DFT results

1. Nb2W2Al11 (C2/m): DFT-PBE volumetric mass density 6.03 g/cc, formation energy with respect to competing phases 24 meV/atom, cohesive energy per atom 4.84 eV per atom, total DOS at the Fermi energy 0.46 per eV per atom
2. Li3MgB5 (P-3m1): DFT (r2SCAN) enthalpy of formation -0.19 eV per atom
3. Te2O3F2 (P-1): DFT (r2SCAN) high-frequency dielectric constant ε∞ 3.92
4. ordered CsBr0.5Cl2.5 (P21/m): hybrid DFT (HSE06) calculated min. direct gap 4.15 eV, volumetric mass density 2.92 g/cc
5. CsKSnF4 (Pnma): r²SCAN+rVV10 V/N 20.6 Å³ per atom
6. Li5MgGaAl (R3m): DFT (r2SCAN) calculated band gap 0.00 eV
7. Rb2AgBi (Cmcm), element: Rb: r²SCAN, harmonic r2SCAN rms vibrational amplitude of Rb per Cartesian direction at 298 K 0.197 Å
8. NaBiCr2O8 (I-4m2): r²SCAN, of the electrons alone, at long wavelengths optical index n 2.107, Δn 0.277
9. HfWB2 (Amm2): DFT-PBEsol volumetric mass density 14.21 g/cc, total DOS at the Fermi energy 0.17 per eV per atom
10. Na2CuAs (Cmcm): r²SCAN+rVV10 volumetric mass density 3.76 g/cc, formation energy with respect to competing phases -28 meV/atom, cohesive energy per atom 2.81 eV per atom
11. BaAuIn3 (I4mm): DFT (r2SCAN) enthalpy of formation -0.61 eV per atom
12. CuZn2AlS4 (Pmn21): DFT (r2SCAN) magnetic moment per atom 0.00 μ_B/atom
13. Hg6TaTe4F9 (P3m1): r²SCAN with independent particles and HSE06's gap, where absorption reaches 1 per μm (remark: by direct transitions alone, 0.11 eV above the indirect gap) absorption onset (α = 1 μm⁻¹) 2.93 eV
14. BeTh2O5 (Cm): hybrid DFT (HSE06) enthalpy of formation -3.51 eV per atom
15. Na3VS4 (P-43n): r²SCAN+rVV10 enthalpy of formation -1.15 eV per atom
16. BaCaPt (Pnma): DFT (r2SCAN) magnetic moment per atom 0.00 μ_B/atom
17. Ga2Al5Ge3Sb6 (Imm2): DFT (r2SCAN) V/N 27.7 Å³ per atom
18. Y2NH2 (P-3m1), wavelength: 633, thickness: 10: PBE, from the optical spectrum Drude plasma energy ħω_p 3.63 eV
19. CdAsS3 (C2/m): r²SCAN+rVV10 εs 10.9
20. CaTh2N2F4 (I4/mmm): DFT (r2SCAN) enthalpy of formation -3.49 eV per atom
21. MgPt3O6 (Cmmm): hybrid DFT (HSE06) enthalpy of formation -1.00 eV per atom
22. Li2SrGeO4 (I-42m): DFT (r2SCAN) volumetric mass density 4.22 g/cc, formation energy with respect to competing phases 6 meV/atom, cohesive energy per atom 4.96 eV per atom
23. BaGe (Cmcm): DFT (r2SCAN) solar absorptance of a flat surface 60 %, Q_LSP (−ε′/ε″) at 800 nm 0.00, R at 800 nm 36 %, visible light transmittance of a film 10 nm thick 33 %
24. NaAlS2 (I4/mcm): PBEsol, of the electrons alone optical index n 2.205, Δn 0.159
25. Ca3Y5Cu2Zn2 (P4/mmm): DFT (r2SCAN) volumetric mass density 4.20 g/cc, formation energy with respect to competing phases 61 meV/atom, cohesive energy per atom 3.28 eV per atom, total DOS at the Fermi energy 0.64 per eV per atom
26. Rb2IrAs2 (Cmcm), no spin: DFT (r2SCAN) calculated band gap 0.00 eV
27. CaC6 (R-3m): DFT (r2SCAN) volumetric mass density 2.57 g/cc, formation energy with respect to competing phases 37 meV/atom, cohesive energy per atom 6.89 eV per atom, total DOS at the Fermi energy 0.20 per eV per atom
28. SrRu2O6 (P-31m): DFT (r2SCAN) volumetric mass density 5.17 g/cc, formation energy with respect to competing phases -48 meV/atom, cohesive energy per atom 5.16 eV per atom
29. LiCuGa (P63/mmc): DFT-PBEsol volumetric mass density 5.83 g/cc, total DOS at the Fermi energy 0.27 per eV per atom
30. cubic CaZrF6: DFT (r2SCAN) (remark: without LO-TO splitting) highest-frequency Γ mode without LO–TO splitting 629 cm⁻¹; vs measured: highest zone-centre phonon 637 cm⁻¹ (powder, 295 K, micro-Raman)
31. GaSe (C2/m): hybrid DFT (HSE06) calculated band gap 1.89 eV; vs measured: GaSe (hexagonal layered, P-6m2): band gap 2.01 eV (300 K, photoluminescence)
32. Dy2InGe2 (P4/mbm): DFT (r2SCAN) volumetric mass density 8.63 g/cc, formation energy with respect to competing phases -1 meV/atom, total DOS at the Fermi energy 0.45 per eV per atom